{"compound": "SrKP", "space_group": "F4̄3m", "method": "DFT-PBEsol", "bulk modulus [GPa]": 30}
{"compound": "In2AlNSb2", "space_group": "P3m1", "system": "at 6 GPa", "method": "HSE12s", "volume per atom [Å³/atom]": 23.5}
{"compound": "BiInCsH", "space_group": "P3m1", "method": "PET-MAD-S 1.6 (machine-learned potential)", "elastic modulus C44 [GPa]": 12.86, "Voigt-Reuss-Hill Poisson ratio ν_VRH": 0.254, "speed of sound (longitudinal, polycrystalline) [km s⁻¹]": 2.565, "polycrystalline transverse sound velocity [km s⁻¹]": 1.474, "ΘD (elastic) [K]": 151.7}
{"compound": "HfSi₄C₅", "space_group": "P3m1", "method": "SCAN+rVV10", "electron effective mass [mₑ]": 0.92}
{"compound": "Al₂Hg₂Sr", "space_group": "I4/mmm", "method": "DFT-HSE06", "frequency of the lowest Γ-point optical mode (negative values denote imaginary frequencies) [cm⁻¹]": 52.64}
{"compound": "ordered Hg₀.₄Zn₀.₆S", "space_group": "R3m", "system": "uniaxially strained by +1% along [112̄0]", "method": "DFT-PBEsol", "frequency of the lowest Γ-point optical mode (negative values denote imaginary frequencies) [cm⁻¹]": 22.91}
{"compound": "orthorhombic tridymite (silicon(IV) oxide)", "space_group": "C222₁", "system": "uniaxially strained by -0.8% along [100]", "method": "PET-OMAD-S+D3(BJ) (machine-learned potential)", "volume per atom [Å³/atom]": 14.2, "observed": "unstrained SiO2 (C2221): volume = 15.08 Å³/atom (diffraction)"}
{"compound": "Zr₂Ge", "space_group": "P4/nmm", "method": "DFT-HSE06", "formation energy per atom [eV per atom]": -0.74}
{"compound": "Ga₃InAs₂N₂", "space_group": "Pm", "method": "DFT-HSE06", "N(E) within ~0.4 eV of EF [states/eV per atom]": 0.045, "mixing energy relative to InGa₃As₄ and InGa₃N₄ in the Pm structure [meV/atom]": 244.5}
{"compound": "RhNiSi₄", "space_group": "P4/mmm", "method": "DFT-r2SCAN", "volume per atom [Å³/atom]": 13.9}
{"compound": "Al₃Nb₂", "space_group": "Fdd2", "method": "DFT (LDA)", "calculated band-gap energy [eV]": 0.00}
{"compound": "La₄O", "space_group": "Pm3̄m", "system": "under biaxial strain of -2.4% in the (110) plane", "method": "DFT-r2SCAN", "volume per atom [Å³/atom]": 27.2}
{"compound": "In₂BP₃", "space_group": "I4̄m2", "method": "DFT-PBEsol", "calculated band-gap energy [eV]": 0.18}
{"compound": "CuPdAsS", "space_group": "P4/nmm", "method": "DFT-HSE06", "frequency of the lowest Γ-point optical mode (negative values denote imaginary frequencies) [cm⁻¹]": 22.85}
{"compound": "güggenite (Cu₂MgO₃)", "method": "DFT-HSE06", "formation energy per atom [eV per atom]": -1.16}
{"compound": "SnGe₂C", "space_group": "R3m", "system": "under 6 GPa pressure", "method": "DFT-HSE06", "N(E) within ~0.2 eV of EF [states/eV per atom]": 0.016}
{"compound": "yttrium monoaluminate", "space_group": "R32", "method": "DFT-PBEsol", "volume per atom [Å³/atom]": 11.3, "observed": "YAlO3 (P63/mmc): volume = 12.34 Å³/atom (diffraction)"}
{"compound": "ordered Mg₀.₅Cd₀.₅Se", "space_group": "I4̄2d", "method": "DFT-r2SCAN", "formation energy per atom [eV per atom]": -1.11}
{"compound": "TiNiSi4", "space_group": "R-3m", "method": "WC", "remark": "doubtful: it includes the strain energy of another functional's geometry", "formation energy per atom [eV per atom]": -0.40}
{"compound": "TiLi₂Na₂O₄", "space_group": "C2/m", "method": "mBEEF", "calculated band-gap energy [eV]": 3.01}
{"compound": "SnAg₂Ni₂Sb", "space_group": "P4mm", "method": "DFT-HSE06", "calculated band-gap energy [eV]": 0.00}
{"compound": "KRhS2", "space_group": "P-3m1", "method": "DFT-HSE06", "frequency of the lowest Γ-point optical mode (negative values denote imaginary frequencies) [cm⁻¹]": 103.0}
{"compound": "Ir₂VMo", "space_group": "P4/mmm", "system": "keeping the NbVIr₂ lattice", "method": "optB88-vdW", "N(E) within ~0.2 eV of EF [states/eV per atom]": 0.955, "Fermi velocity averaged over the Fermi surface [10⁵ m/s]": 4.084}
{"compound": "Hg4CdSeTe4", "space_group": "R3m", "system": "+1.2% shear strain between [11-20] and [0001]", "method": "DFT-r2SCAN", "remark": "without LO-TO splitting", "top zone-centre optical mode [cm⁻¹]": 159}